Calculated properties

Q: What does HSE06 give for Mg₄S₂SeTe (space group No. 156)?
A: The theoretical bandgap energy is 2.31 eV.

Q: What does LDA give for the lanthanum scandium aluminum oxide La₂ScAlO₆ (space group No. 123) (at p = 4.5 GPa)?
A: The lattice parameter along the a axis is 3.869 angstrom, the unit-cell edge length c is 7.611 angstrom, the ρ is 6.497 g/cm³, the nearest-neighbor distance averaged over all atoms is 2.039 angstrom, the min. Al–1NN distance is 1.789 angstrom and the maximum first-shell Al–neighbour separation r_max is 1.934 angstrom.

Q: What does mBJ give for Cd₅Se₄Te (space group No. 119)?
A: The theoretical min. direct gap is 1.662 eV.
Measurements on CdSe0.8Te0.2 (alloy, P63mc) find a band gap of 1.56 eV (film, optical absorption).

Q: What does WC give for ilmenite-type magnesium metasilicate?
A: The theoretical bandgap energy is 6.37 eV.
Experiment gives MgSiO3 (enstatite, Pbca) a band gap of 8.8 eV (300 K, normal-incidence specular reflectance).